Calculations on B_C in cadmium carbodiimide (R-3m, No. 166) (1 in 16) with HSE06 yield a theoretical widest band gap in the vicinity of the Fermi level of 3.513 eV and a theoretical E_LUMO − E_HOMO of 0.000 eV. With HSE06, we obtain for Tl_K⁰ in KTl2TaSe4 (I-42m, No. 121) (32-atom cell) a theoretical widest band gap in the vicinity of the Fermi level of 2.916 eV and a theoretical E_LUMO − E_HOMO of 2.916 eV. With r2SCAN+D4, we obtain for Si substituting for P in monazite-type BiPO4 (P21/c) (25% Si) (remark: doubtful: the cells may be in different spin or electronic states, so their differences needn't come from the stated change) a theoretical widest band gap in the vicinity of the Fermi level of 4.374 eV. Measurements on BiPO4 (P21/c) find an optical gap of 3.8 eV (from a Tauc plot for an indirect gap, at an unstated temperature, by diffuse reflectance, on a powder). Calculations on Ga substituting for In in delafossite AgInO2 (R-3m) (1 in 7) with HSE06 yield a theoretical widest band gap in the vicinity of the Fermi level of 1.661 eV and a theoretical E_LUMO − E_HOMO of 1.661 eV. When undoped AgInO2 (3-layer polytype, R-3m) is measured, the band gap is 2.05 eV (powder, diffuse reflectance). With PBEsol0, we obtain for a neutral Se vacancy (site 2 of 4) in InGa7Se4S4 (Pm) (32-atom cell) a theoretical widest band gap in the vicinity of the Fermi level of 1.472 eV and a theoretical E_LUMO − E_HOMO of 1.472 eV. Calculations on Tl4ZrS4 (C2/m, No. 12) with DD-PBE0 yield a theoretical widest band gap in the vicinity of the Fermi level of 1.704 eV and a theoretical E_LUMO − E_HOMO of 1.704 eV. Calculations on Rh substituting for Zn in zinc-blende ZnS (F-43m) (12.5% Rh) with LDA (remark: doubtful) yield a theoretical widest band gap in the vicinity of the Fermi level of 0.686 eV. When undoped ZnS (sphalerite, F-43m) is measured, the band gap is 3.54 eV (298 K). With HSE06, we obtain for chalcopyrite cadmium germanium diarsenide a theoretical widest band gap in the vicinity of the Fermi level of 0.476 eV and a theoretical E_LUMO − E_HOMO of 0.476 eV. Experimentally, it has a band gap of 0.53 eV (chalcopyrite, 298 K). Calculations on GaAl2P2As (I-4m2, No. 119) with HSE06 yield a theoretical widest band gap in the vicinity of the Fermi level of 2.218 eV and a theoretical E_LUMO − E_HOMO of 2.218 eV. Calculations on In substituting for Zn in Zn3Ga2Se6 (R3) (1 in 9) with HSE06 yield a theoretical widest band gap in the vicinity of the Fermi level of 1.834 eV and a theoretical E_LUMO − E_HOMO of 0.000 eV. With PBE0, we obtain for Ge_Sn in K2PbSn2Se4 (C2/m, No. 12) (1 in 12) a theoretical widest band gap in the vicinity of the Fermi level of 1.720 eV and a theoretical E_LUMO − E_HOMO of 1.720 eV. With HSE06, we obtain for Vac_S⁰ (site 2 of 2) in Pb2CdS3 (Immm, No. 71) (30-atom cell) a theoretical widest band gap in the vicinity of the Fermi level of 0.419 eV and a theoretical E_LUMO − E_HOMO of 0.419 eV. With HSE06, we obtain for Cd2Zn2Se3Te (Pm) a theoretical widest band gap in the vicinity of the Fermi level of 1.321 eV and a theoretical E_LUMO − E_HOMO of 1.321 eV. With HSE06, we obtain for Vac_Sr⁰ in strontium tellurate (I41/a, No. 88) (24-atom cell) (remark: doubtful) a theoretical widest band gap in the vicinity of the Fermi level of 1.783 eV. Calculations on a sheet of In2Po5 with HISS yield a theoretical widest band gap in the vicinity of the Fermi level of 1.575 eV and a theoretical E_LUMO − E_HOMO of 1.575 eV. With HSE06, we obtain for Te substituting for S (site 2 of 3) in wurtzite-stannite Cu2ZnGeS4 (Pmn21) (1 in 16) a theoretical widest band gap in the vicinity of the Fermi level of 1.523 eV and a theoretical E_LUMO − E_HOMO of 1.523 eV. In experiments on undoped Cu2ZnGeS4 (wurtz-stannite, Pmn21), the band gap is 2.25 eV (direct).